Computed values

Calculations on Lu substituting for Bi (site 2 of 2) in BiTaO4 (P-1) (1 in 4) with RS-DDH+SOC yield a calculated maximum gap around the Fermi energy of 4.207 eV and a calculated E_gap (HOMO-LUMO) of 4.207 eV. In experiments on undoped BiTaO4 (P-1), the band gap is 2.77 eV (powder, UV-visible diffuse reflectance).

Calculations on an yttrium substitutional on lanthanum in LaH2I (P-3m1) (5.56% Y-doped) with HSE06+D3 yield a calculated maximum gap around the Fermi energy of 2.941 eV and a calculated E_gap (HOMO-LUMO) of 2.941 eV.

With optB88-vdW, we obtain for HfS2 (I4_1/amd) a calculated maximum gap around the Fermi energy of 0.532 eV and a calculated E_gap (HOMO-LUMO) of 0.532 eV. Measurements on HfS2 (phase not stated) find a band gap of 1.96 eV (single crystal, 298 K, indirect, E perpendicular to c, optical transmission).

With DSH, we obtain for Cd3SeTe2 (Cc) a calculated maximum gap around the Fermi energy of 1.744 eV and a calculated E_gap (HOMO-LUMO) of 1.744 eV.

Calculations on a bromine substitutional on sulfur (site 2 of 3) in SnGeS3 (P2_1/c) (1 in every 24 substituted) with rVV10 (remark: doubtful) yield a calculated maximum gap around the Fermi energy of 0.342 eV. As measured, undoped SnGeS3 (P21/c) has a band gap of 2.23 eV.

With HSE06@PBE, we obtain for a cesium substitutional on potassium (next to 3 As, 6 K and 1 P) in K4ZnAsP (R3m) (1 in every 16 substituted) a calculated maximum gap around the Fermi energy of 1.450 eV and a calculated E_gap (HOMO-LUMO) of 1.450 eV.

Calculations on a selenium substitutional on nitrogen (site 1 of 2) in beta-NaFeO2-type MgSiN2 (1 in every 16 substituted) with PBEsol yield a calculated maximum gap around the Fermi energy of 2.837 eV and a calculated E_gap (HOMO-LUMO) of 0.265 eV. When undoped MgSiN2 (wurtzite-type superstructure, orthorhombic, Pna21) is measured, the band gap is 5.6 eV (powder, X-ray absorption and emission spectroscopy).

With HSEsol, we obtain for Zr2TiSiO8 (Cmm2) a calculated maximum gap around the Fermi energy of 3.850 eV and a calculated E_gap (HOMO-LUMO) of 3.850 eV.

Calculations on YSc4In3N8 (C2/m) with HISS yield a calculated maximum gap around the Fermi energy of 2.684 eV and a calculated E_gap (HOMO-LUMO) of 2.684 eV.

With SCAN0, we obtain for a silicon substitutional on boron (site 5 of 5) in SrCaH2B5O10Cl (P1) (1 in every 10 substituted) (remark: doubtful: a hybrid seldom loses a moment, so this one has probably kept a false state from its start) a calculated maximum gap around the Fermi energy of 5.247 eV, a calculated E_gap (HOMO-LUMO) of 0.000 eV, a net spin magnetic moment per cell of 0.000 μ_B and a largest atomic spin magnetic moment of 0.000 μ_B.

With HSE06, we obtain for In substituting for Mg (site 1 of 3) in wadsleyite (Mg2SiO4) (Imma) (1 in 8) a calculated maximum gap around the Fermi energy of 4.684 eV and a calculated E_gap (HOMO-LUMO) of 0.000 eV. When undoped Mg2SiO4 (forsterite, Pnma) is measured, the band gap is 8.8 eV (298 K, approximate value).

Calculations on a rhodium substitutional on silver in chalcopyrite AgInS2 (I-42d) (1 in every 8 substituted) with r2SCAN+D3(BJ) yield a calculated maximum gap around the Fermi energy of 0.364 eV and a calculated E_gap (HOMO-LUMO) of 0.000 eV. Experiment gives undoped AgInS2 (I-42d) a band gap of 1.87 eV (300 K).

With HSE06+D3(BJ), we obtain for a tellurium substitutional on sulfur (site 1 of 5) in Sn3PtS5Se3 (Pm) (1 in every 10 substituted) a calculated maximum gap around the Fermi energy of 1.282 eV and a calculated E_gap (HOMO-LUMO) of 1.282 eV.

Calculations on Te4O9 (R-3) with r2SCAN+rVV10 yield a calculated maximum gap around the Fermi energy of 2.768 eV and a calculated E_gap (HOMO-LUMO) of 2.768 eV.

With HSE06, we obtain for breyite (CaSiO3) (P-1) a calculated maximum gap around the Fermi energy of 6.558 eV and a calculated E_gap (HOMO-LUMO) of 6.558 eV.

With MS2, we obtain for GeCu2O4 (C2/c) a calculated maximum gap around the Fermi energy of 1.110 eV and a calculated E_gap (HOMO-LUMO) of 1.110 eV.